Simulation summary

Q: What does r2SCAN give for Cd_{Li} in Hg3Li [P6_3/mmc, hexagonal] (doped at 1 in 6, biaxially strained by +1.2% in the (0001) plane) (remark: doubtful: it includes the strain energy of another functional's geometry)?
A: The substitution energy is 0.98 eV.

Task: estimate the r2SCAN+rVV10 result for a (11-20)-oriented MgO2Zn surface [P3m1, trigonal] (4.9 Å thick film).
Answer: computed smallest direct gap 2.676 eV
Experimentally, MgO2Zn (alloy, P63mc) has a band gap of 4.5 eV (film).

Q: What does r2SCAN give for a (100)-oriented Ge2IrNiPd2 surface [P4/nmm, tetragonal] (7.4 Å thick film)?
A: The work function is 4.76 eV.

Q: What does PBEsol give for neutral Ga_{Al} in Al2Ga2GeO8 [C2/m, monoclinic] (26 atoms/cell)?
A: The computed widest gap near the Fermi level is 2.930 eV and the computed gap between filled and empty levels is 2.930 eV.

Q: What does HSE06 give for a (11-20)-oriented CIn2S surface [R3m, rhombohedral] (7.7 Å thick film)?
A: The electron affinity is 4.13 eV.

Q: What does LDA give for P_{Se} (site 3 of 3) in SSeZn2 [P3m1, trigonal] (doped with 11.1% phosphorus)?
A: The computed gap between filled and empty levels is 0.000 eV.

Q: What does PBEsol give for BaIPSr [R3m, rhombohedral]?
A: The lattice constant a is 4.565 Å, the lattice constant c is 23.90 Å, the density is 4.421 g/cm³, the mean distance to the nearest neighbour is 3.165 Å and the shortest distance between two atoms is 3.028 Å.

Task: estimate the PBEsol result for Mg3O4Zn [Cmmm, orthorhombic] (remark: doubtful).
Answer: hole mass (harmonic mean over directions) 1.599 m_e

Task: estimate the PBEsol result for NbSbTe4 [P2/m, monoclinic].
Answer: density of states within about 0.4 eV of the Fermi level 0.496 states/eV per atom

Q: What does SCAN give for Al2B3InN6 [P31m, trigonal] (remark: doubtful: it includes the strain energy of another functional's geometry)?
A: The energy of mixing from AlBN2 and InBN2 in the P3m1 structure is 13.01 meV/atom.

Task: estimate the HSE06 result for the (11-20) surface of NaBiS2 [R-3m] (6.1 Å film).
Answer: electron affinity 3.85 eV

Task: estimate the r2SCAN result for neutral V_{Nb} in NbSi2 (niobium disilicide) [P3_212, trigonal] (in the niobium-rich limit, using a cell of 27 atoms) (remark: doubtful: it includes the strain energy of another functional's geometry).
Answer: formation energy 4.28 eV

Q: What does r2SCAN give for neutral Vac_{O} (site 7 of 8) in Al2O8TaV [Cm, monoclinic] (36 atoms/cell)?
A: The computed widest gap near the Fermi level is 2.022 eV and the computed gap between filled and empty levels is 0.303 eV.

Task: estimate the BLYP result for LaRh3B2 [P6/mmm].
Answer: density of states within about 0.4 eV of the Fermi level 0.470 states/eV per atom

Task: estimate the PBEsol result for a (010)-oriented NbO5Ta surface [Cm, monoclinic] (7.7 Å thick film).
Answer: computed band gap 2.31 eV

Q: What does PBEsol give for Pb3Se2Te [C2/c]?
A: The formation energy is -0.46 eV/atom.

Task: estimate the HSE06@PBE result for a (110)-oriented zinc-blende cadmium selenide surface (6.5 Å thick film).
Answer: computed smallest direct gap 2.293 eV
When bulk CdSe (sphalerite, F-43m) is measured, the band gap is 1.7 eV (300 K, direct).

Task: estimate the r2SCAN+D3(BJ) result for a sheet of 3R-TaS2 [R3m] (4 layers).
Answer: computed band gap 0.00 eV

Task: estimate the PBE+D3(BJ) result for a nanosheet of As2I2MoTa [Cm, monoclinic] (layer count 2) (remark: doubtful).
Answer: work function 3.25 eV

Task: estimate the PBEsol result for B1 zirconium nitride.
Answer: bulk modulus 271 GPa
Measurements on ZrN (Fm-3m) find a bulk modulus of 249 GPa (cubic rocksalt).

Task: estimate the PBE result for neutral V_{Mg} in CdMgSe2 [P3m1, trigonal] (36 atoms/cell) (remark: doubtful: the moment doesn't fit the electron count, so bands are partly filled on this k-mesh).
Answer: computed widest gap near the Fermi level 1.275 eV and computed gap between filled and empty levels 0.000 eV

Q: What does optB88-vdW give for C_{N} (site 4 of 4) in Al5GaN6 [R3, rhombohedral] (doped with 16.7% carbon)?
A: The net spin moment of the cell is 0.946 μB and the largest spin moment on one atom is 0.440 μB.

Q: What does PBEsol give for a (110)-oriented Fe4Ni surface [I4/m, tetragonal] (8.8 Å thick film)?
A: The density of states within about 0.2 eV of the Fermi level is 1.149 states/eV per atom, the spin polarisation near the Fermi level is -65.22 % and the largest spin moment on one atom is 2.927 μB.

Task: estimate the HSE06@PBE result for a slab model of the (11-20) surface of Al2InN3 (film thickness ~10 Å, plane indexed on the ordered lattice, Y replacing the outermost In atoms).
Answer: computed band gap 2.50 eV

Q: What does PBEsol give for BrCl3Cs2I2Pb2 [Pmmm, orthorhombic] (remark: doubtful: the cell and its end members may not have kept one structure)?
A: The energy of mixing from Cs2Pb2Cl3Br3 and Cs2Pb2Cl3I3 in the Pmmm structure is 4.773 meV/atom.

Q: What does SevenNet-0 (machine-learned potential) give for Ba2Pt3O8 [R-3m]?
A: The bulk modulus is 93 GPa.

Task: estimate the r2SCAN+D3(BJ) result for Hf2S3Sn2Te5 [Pm, monoclinic].
Answer: volume 29.3 Å³/atom

Q: What does r2SCAN give for neutral V_{O} (6-fold site) in Na2O3Zn2 [P2_1/c, monoclinic] (28 atoms/cell)?
A: The largest shift of a host atom is 0.554 Å.

Q: What does r2SCAN give for Cu_{Ag} in AgInLi2 [F-43m, cubic] (1 out of 8)?
A: The density of states within about 0.4 eV of the Fermi level is 0.323 states/eV per atom.

Task: estimate the r2SCAN result for CaF8Zn3 [Pm-3m, cubic].
Answer: hole mass (harmonic mean over directions) 2.135 m_e

Q: What does PBE give for Ge3SeSn2Te4 [Cm, monoclinic]?
A: The lowest optical phonon at the zone centre (negative if imaginary) is 35.80 cm⁻¹.

Task: estimate the r2SCAN result for H_{O} (site 3 of 3) in monoclinic indium germanate (1 out of 21).
Answer: lattice constant a 6.711 Å, lattice constant b 8.894 Å, lattice constant c 4.968 Å, mean distance from the doped site to its nearest neighbour 1.561 Å and change in volume per atom 1.188 %